DFT results

r2SCANh gives monoclinic KInS<sub>2</sub> [No. 15] an atomic volume of 28 Å^3/atom. Experimentally, KInS2 (C2/c) has a volume of 27.91 Å³/atom (diffraction).
RPBE predicts that portlandite slaked lime has an atomic volume of 13 Å^3/atom. When it is measured, the volume is 10.96 Å³/atom (298 K, diffraction).
vdW-DF-cx predicts that hexagonal tungsten carbide has an atomic volume of 10 Å^3/atom. In experiments on it, the volume is 10.32 Å³/atom (diffraction).
SCAN predicts that chalcopyrite silver gallium telluride has an atomic volume of 30 Å^3/atom. When it is measured, the volume is 29.51 Å³/atom (diffraction).
optB88-vdW predicts that orthorhombic CsPbI<sub>2</sub>Br [No. 62] has an atomic volume of 45 Å^3/atom. Experiment gives CsPbI2Br (P21/m) a volume of 48.16 Å³/atom (295 K, diffraction).
RPBE predicts that monoclinic niobium triselenide [No. 11] (remark: it relaxed far from the starting structure) has an atomic volume of 28 Å^3/atom. Measurements on it find a volume of 21.24 Å³/atom (diffraction).
rVV10 predicts that marcasite-type ruthenium diphosphide has an atomic volume of 15 Å^3/atom. Measurements on it find a volume of 14.42 Å³/atom (diffraction).
r²SCAN gives monoclinic Y<sub>2</sub>Mo<sub>4</sub>O<sub>15</sub> [No. 14] an atomic volume of 16 Å^3/atom. In experiments on it, the volume is 15.79 Å³/atom (293 K, diffraction).
r²SCAN gives CdCl2-type nickel(II) iodide an atomic volume of 31 Å^3/atom.
HSE06 gives SbF3 [Ama2] an atomic volume of 18 Å^3/atom. Experiment gives it a volume of 16.76 Å³/atom (diffraction).
BEEF-vdW predicts that zircon-type ytterbium orthophosphate has an atomic volume of 12 Å^3/atom. As measured, YbPO4 (I41/amd) has a volume of 11.52 Å³/atom (diffraction).
r2SCAN+D4 gives orthorhombic Rb<sub>2</sub>CuVS<sub>4</sub> [No. 70] an atomic volume of 26 Å^3/atom. As measured, Rb2CuVS4 (Fddd) has a volume of 26.55 Å³/atom (293 K, diffraction).
B3LYP predicts that monoclinic chromium difluoride [No. 14] has an atomic volume of 14 Å^3/atom. Experiment gives CrF2 (P21/c) a volume of 12.96 Å³/atom (diffraction).
r2SCANh gives β-GeS2 [P21/c] an atomic volume of 28 Å^3/atom. Experiment gives GeS2 (P21/c) a volume of 25.78 Å³/atom (diffraction).
B3LYP gives cubic sodium iodide [No. 225] an atomic volume of 36 Å^3/atom. Experimentally, it has a volume of 33.90 Å³/atom (diffraction).
r2SCAN+D4 gives Ba<sub>6</sub>Ge<sub>25</sub> clathrate an atomic volume of 25 Å^3/atom.
revPBE+D3 gives thenardite (sodium sulphate) an atomic volume of 13 Å^3/atom. Measurements on it find a volume of 12.67 Å³/atom (diffraction).
BLYP predicts that orthorhombic indium(I) iodide [No. 63] (remark: it relaxed far from the starting structure) has an atomic volume of 76 Å^3/atom. As measured, it has a volume of 37.20 Å³/atom (diffraction).
LDA predicts that orthorhombic AgCd<sub>2</sub>GaS<sub>4</sub> [No. 31] has an atomic volume of 22 Å^3/atom. In experiments on it, the volume is 23.30 Å³/atom (293 K, diffraction).
vdW-DF3-opt2 predicts that Heusler LiPd2Ge [Fm-3m] has an atomic volume of 14 Å^3/atom.
BEEF-vdW predicts that monoclinic lanthanum magnesium titanate [No. 14] has an atomic volume of 13 Å^3/atom. In the lab, it shows a volume of 12.10 Å³/atom (diffraction).
r2SCAN-L gives hexagonal K<sub>3</sub>SmGa<sub>3</sub>B<sub>12</sub>S<sub>12</sub>I [No. 182] an atomic volume of 21 Å^3/atom. In experiments on it, the volume is 21.05 Å³/atom (293 K, diffraction).
AM05 gives rhombohedral antimony [No. 166] an atomic volume of 30 Å^3/atom. As measured, it has a volume of 30.20 Å³/atom (diffraction).
revPBE predicts that cubic lithium sulphide has an atomic volume of 16 Å^3/atom. In experiments on it, the volume is 15.62 Å³/atom (diffraction).
r2SCAN+rVV10 gives orthorhombic Cs<sub>2</sub>MgSn<sub>3</sub>Se<sub>8</sub> [No. 19] an atomic volume of 33 Å^3/atom. As measured, it has a volume of 33.29 Å³/atom (293 K, diffraction).
MACE-MPA-0 (a learned potential that was trained on PBE), at its own relaxed structure and not DFT's gives rhombohedral YFe<sub>3</sub> [No. 166] an atomic volume of 16 Å^3/atom.
revTPSS gives PtHg2 [P4/mmm] an atomic volume of 22 Å^3/atom. Experiment gives it a volume of 21.33 Å³/atom (diffraction).
optB86b-vdW predicts that Tl4Ta2S11 [P-1] has an atomic volume of 26 Å^3/atom. When it is measured, the volume is 25.74 Å³/atom (diffraction).
BLYP predicts that defect stannite HgIn<sub>2</sub>Te<sub>4</sub> has an atomic volume of 41 Å^3/atom. As measured, HgIn2Te4 (I-4) has a volume of 33.81 Å³/atom (diffraction).
HSEsol predicts that α-beryllium sulphate has an atomic volume of 12 Å^3/atom. Experimentally, it has a volume of 11.59 Å³/atom (diffraction).
HSEsol gives orthorhombic Ba<sub>2</sub>BiInSe<sub>5</sub> [No. 36] an atomic volume of 30 Å^3/atom. As measured, it has a volume of 30.29 Å³/atom (293 K, diffraction).
PBE0 gives beta-uranium(VI) oxide an atomic volume of 15 Å^3/atom. In experiments on UO3 (Pm-3m), the volume is 18.06 Å³/atom (diffraction).